With HSE06+D3, we obtain for AlGa₃S₄F₄ (P3m1) a density of 3.138 g/cm³, a mean distance to the nearest neighbour of 1.916 Å, a lattice constant a of 7.263 Å, a lattice constant c of 5.101 Å, a mean distance from Ga to its nearest neighbour of 1.761 Å and a mean distance from Al to its nearest neighbour of 1.650 Å.
With r2SCAN, we obtain for Ba₃SrN₄Br₂ (P1) a density of 4.943 g/cm³, a mean distance to the nearest neighbour of 2.181 Å, a lattice constant a of 4.298 Å, a lattice constant b of 7.169 Å, a lattice constant c of 8.239 Å and a mean distance from the Br site to its 6 nearest neighbours of 3.395 Å.
With r2SCAN, we obtain for ordered Mg₀.₅Cd₀.₅S (P4/mmm) a density of 4.355 g/cm³, a mean distance to the nearest neighbour of 2.674 Å, a lattice constant a of 3.782 Å, a lattice constant c of 5.355 Å and a mean distance from the S site to its 6 nearest neighbours of 2.675 Å.
Calculations on monoclinic NiP2 (C2/c) with r2SCAN yield a density of 4.562 g/cm³, a mean distance to the nearest neighbour of 2.193 Å, a lattice constant a of 6.462 Å, a lattice constant b of 5.568 Å, a lattice constant c of 5.591 Å and a β of the conventional cell of 119.2 °. Experiment gives it a density of 4.62 g/cm³ and a = 6.374, b = 5.616, c = 5.629 Å (single crystal, 100 K, single-crystal X-ray diffraction, on the paper's own axes).
With r2SCAN, we obtain for Hf₃Ti₃MoW₂Cu₃ (Imm2) a density of 11.37 g/cm³, a mean distance to the nearest neighbour of 2.753 Å, a lattice constant a of 4.512 Å, a lattice constant b of 13.54 Å, a lattice constant c of 6.378 Å and a mean distance from Mo to its 8 nearest neighbours of 2.759 Å.
With r2SCAN, we obtain for TiMo₃C₂P₂ (P3m1) a density of 6.955 g/cm³, a mean distance to the nearest neighbour of 2.243 Å, a lattice constant a of 3.210 Å, a lattice constant c of 11.28 Å and a mean distance from the Mo site to its 3 nearest neighbours of 2.152 Å.
With r2SCAN, we obtain for Rb2PdF2I2 (Pmm2) a density of 4.299 g/cm³, a mean distance to the nearest neighbour of 2.475 Å, a lattice constant a of 4.158 Å, a lattice constant b of 7.323 Å, a lattice constant c of 7.220 Å and a mean distance from I to its nearest neighbour of 2.540 Å.
With r2SCAN, we obtain for Li₂MgGa (Fm-3m) a density of 2.736 g/cm³, a mean distance to the nearest neighbour of 2.771 Å, a lattice constant a of 6.398 Å and a mean distance from the Ga site to its 8 nearest neighbours of 2.771 Å.